| Crystal | Symmetry | Case | Functional | Remark | Volume [Å^3/atom] | observed |
|---|---|---|---|---|---|---|
| LaRu4P12 | Im-3 | -1% uniaxial strain along [001] | DFT-r2SCAN | - | 15.5 | - |
| rhombohedral AgCu3O2 | R-3m | - | DFT-PBEsol | - | 13.8 | - |
| Al7As4Sb3 | R3m | +0.5% biaxial strain in the (0001) plane | PET-OMAD-S (machine-learned potential) | - | 25.6 | - |
| Cu3Mg2CdAs4 | P-42m | - | PET-OMat-S (machine-learned potential) | - | 20.7 | - |
| rock-salt HfN | Fm-3m | - | DFT-PBEsol | doubtful: two programs disagree under PBEsol | 11.4 | volume 11.53 Å³/atom (diffraction) |
| Pb2HfSnO6 | P4/mmm | at 5 GPa | DFT-PBEsol | - | 13.3 | - |
| BiTeBr | P63mc | - | PET-MAD-S 1.6+D3(BJ) (machine-learned potential) | - | 34.7 | - |
| monoclinic LiFeS2 | C2/m | - | DFT-PBEsol | not the ground state | 14.0 | - |
| TcN | Pm-3m | at 1.5 GPa | LAK | - | 11.1 | - |
| monoclinic Pt2NiIn | C2/m | - | PET-OMat-S (machine-learned potential) | - | 15.7 | - |
| tetragonal PbCdS2 | I4/mcm | - | SevenNet-0 (machine-learned potential) | - | 23.4 | - |
| rhombohedral ordered Hf0.25Ti0.75N | R-3m | - | DFT-PBEsol | - | 9.8 | - |
| CuPt-ordered Ga2AsSb | R3m | at 3 GPa | PET-OMat-S (machine-learned potential) | - | 25.5 | - |
| rhombohedral ordered PbZr0.5Ti0.5O3 | R3m | biaxially strained by +0.5% in the (0001) plane | MACE-MPA-0+D3(BJ) (machine-learned potential) | - | 13.8 | - |
| Cd3Be2S5 | R3m | - | PET-OMat-S (machine-learned potential) | - | 21.2 | - |
| Na8Li6Fe2O9 | P1 | - | PBE+U | - | 12.4 | - |